First-principles data

CuGa (space group P4/mmm) | r2SCAN | density: 7.89 g/cm³ | cohesive energy: 3.44 eV/atom | states at Fermi level: 0.269 per eV per atom
Sr2Sc2B4O11 (space group P-1) | DD-r2SCANH with spin-orbit coupling | excess of the least direct gap over the band gap by DD-r2SCANH: 0.00 eV
CoF2 (space group Fm-3m) | r2SCAN+U | volume: 10.3 Å³/atom [experiment: CoF2 (P42/mnm): volume = 11.69 Å³/atom (diffraction)]
VSnAs2 (space group Cm) | r2SCAN+rVV10 | density: 6.13 g/cm³ | energy above competing phases: 199 meV/atom | cohesive energy: 3.81 eV/atom | states at Fermi level: 0.18 per eV per atom
Ca3Al2Si3O12 (space group Ia-3d), (110) surface | r2SCAN | surface energy: 1.66 J/m2
chalcopyrite MgGeP2 | r2SCAN+rVV10 | volume: 21.9 Å³/atom
TlPr2MnTe5 (space group P1) | r2SCAN (remark: 4f moments left out) | largest atomic moment: 4.40 μB | magnetisation: 0.00 T | size of the spin polarisation at Fermi level: 0.00 % | lead of parallel spins over the best other order: -93 meV per magnetic atom
Nb2VO3 (space group P4mm) | r2SCAN | density: 6.66 g/cm³ | energy above competing phases: 46 meV/atom | cohesive energy: 6.53 eV/atom | states at Fermi level: 0.44 per eV per atom